DFT results

When ordered AlAs0.25P0.75 (P-43m, #215) is calculated with DFT-PBE, the atomic volume is 21.5 Å³/atom.
We ran HSE06@PBE on a 2D sheet of ordered Zn0.5Hg0.5Br2 and found that its CBM depth below vacuum is 4.30 eV.
We ran hybrid DFT (HSE06) on Ga1 Ge1 O7 Sc1 Si1 (P1, #1) ((001) biaxial strain, ε = -3%) and found that its calculated smallest valence-to-conduction band gap at the same k-point is 5.946 eV.
In the lab, CoAl (Pm-3m) shows a bulk modulus of 162 GPa. We ran MACE-MPA-0 (machine-learned potential) on CsCl-type CoAl and found that its B_0 is 190 GPa.